DFT results

Task: estimate the DFT-r2SCAN result for Mo3 Nb2 in R-3m, No. 166 (at 6 gigapascals).
Answer: density of states within about 0.2 eV of the Fermi level 0.534 states/eV per atom

Task: estimate the DFT-r2SCAN result for Al1 Cu1 in Pnma, No. 62.
Answer: volume 14 Å³ per atom
When Al1 Cu1 (C2/m) is measured, the volume is 14.03 Å³/atom (diffraction).

Task: estimate the DFT-r2SCAN result for Co1 Pt2 Sn1 in P4/mmm, No. 123 (cell parameters taken from RhPt2Sn).
Answer: lowest optical phonon at the zone centre (negative if imaginary) 17.47 cm⁻¹

Task: estimate the vdW-DF3-opt1 result for Au1 S2 Sc1 in R3m, No. 160.
Answer: mean electron mass 0.41 electron masses

Task: estimate the DFT-PBEsol result for magnesium tungstate (MgWO4) in I41/a, No. 88.
Answer: volume 11 Å³ per atom
Measurements on MgWO4 (P2/c) find a volume of 11.00 Å³/atom (diffraction).

Q: What does PET-OMAD-S (machine-learned potential) give for Sr4 Zn1 in I4/m, No. 87?
A: The elastic constant C44 is 9.09 GPa and the Poisson's ratio (Hill average) is 0.327.

Q: What does DFT-PBEsol give for B1 C1 La4 Ni2 Zn2 in I4/mmm, No. 139?
A: The volume is 21 Å³ per atom.

Q: What does DFT (LDA) give for magnesium hafnate (MgHfO3) in Cmcm, No. 63?
A: The mean electron mass is 0.75 electron masses.

Task: estimate the DFT-r2SCAN result for Ge1 Pb2 Si1 in I212121, No. 24.
Answer: volume 30 Å³ per atom

Q: What does DFT-PBEsol give for In2 Pd3 in I4/mmm, No. 139?
A: The elastic constant C33 is 204.9 GPa, the elastic constant C44 is 60.47 GPa and the Poisson's ratio (Hill average) is 0.421.

Task: estimate the MACE-MPA-0 (machine-learned potential) result for WNi3MgZn in I4/mmm.
Answer: transverse speed of sound in a polycrystal 2.553 km/s and elastic Debye temperature 360.0 K

Task: estimate the DFT-PBEsol result for Hf3 Ru4 Sb4 Zr1 in P-43m, No. 215.
Answer: volume 20 Å³ per atom

Task: estimate the DFT-PBEsol result for Au2 Ba1 Ca1 Zn1 in I-4m2, No. 119.
Answer: lowest optical phonon at the zone centre (negative if imaginary) 30.84 cm⁻¹, resistivity from phonons at 300 K (in the basal plane) 64.67 μΩ cm, resistivity from phonons at 300 K (along c) 55.72 μΩ cm, electron-phonon coupling constant λ 0.806 and electrons' mean free path at 300 K 3.022 nm

Q: What does DFT-HSE06 give for Cu2 S2 Si1 Te1 in Imm2, No. 44 (at 16 gigapascals)?
A: The calculated band gap is 1.6 eV.

Q: What does DFT-HSE06 give for 2H-YCuO2 in P63/mmc, No. 194?
A: The calculated smallest direct gap is 4.085 eV.

Task: estimate the HSE12s result for Ca1 Mg3 Se4 in Cm, No. 8 (-1.2% strain applied along the [010] axis).
Answer: calculated smallest direct gap 3.593 eV